First-principles data

We ran optB86b-vdW on MoGe2 in P6222 and found that its volume is 15.4 Å³ per atom. Experiment gives MoGe2 (Pnma) a volume of 15.65 Å³/atom (diffraction). When Li substituting for Cu in MgPd2Cu in C2/m (1 in 8) is calculated with DFT (r2SCAN), the density of states within about 0.4 eV of the Fermi level is 0.217 states/eV per atom. When a neutral missing C atom (v_C) (site 1 of 5) in ordered Ta₀.₅Nb₀.₅C in P1̄ (32-atom supercell, referenced to the pure elements) is calculated with hybrid DFT (HSE06) (remark: doubtful: it includes the strain energy of another functional's geometry), the formation energy is 0.42 eV. We ran r2SCAN+SOC on the (1 1 0) facet of Hf₅NbRh₄ in P4/mmm (9.3-Å-thick slab) and found that its density of states within about 0.2 eV of the Fermi level is 0.729 states/eV per atom. We ran HISS on the (1 0 0) facet of GePt₂SrZn in I4̄m2 (10.8-Å-thick slab) (remark: doubtful: it includes the strain energy of another functional's geometry) and found that its surface energy is 1.01 J/m². We ran DFT (PBEsol) on CaRh₅Y₄ in P4/mmm and found that its bulk modulus is 107 GPa. When Ti incorporated on the Zr sublattice (Ti_Zr) in S₃Tl₂Zr in P2₁/m (site fraction 1/4) is calculated with HSEsol, the computed widest gap near the Fermi level is 1.194 eV and the computed gap between filled and empty levels is 1.194 eV. We ran HISS on Cu₃Ni in I4/mmm and found that its computed band gap is 0.00 eV. When Cu0.75Ni0.25 (alloy, Fm-3m) is measured, the band gap is 0 eV (metallic, no gap). We ran MACE-MPA-0 (machine-learned potential) on Fe₃Ni₂Pt in Cmmm and found that its bulk modulus is 180 GPa. We ran PBEsol+DMFT on the (0 1 0) facet of MnPt₂Zn₈ in Immm (7.0-Å-thick slab) (remark: not the ground state) and found that its largest lasting moment of a d shell in the paramagnet is 3.448 μB and its largest instantaneous moment of a d shell is 3.576 μB. We ran DFT (r2SCAN) on the (112̄0) facet of Fe₅Si in P3̄m1 (3.9-Å-thick slab) and found that its work function is 4.78 eV. When the (0 1 0) facet of AgGaSe₃Zn in Cm (10.0-Å-thick slab) is calculated with DFT (PBEsol), the electron affinity is 4.22 eV.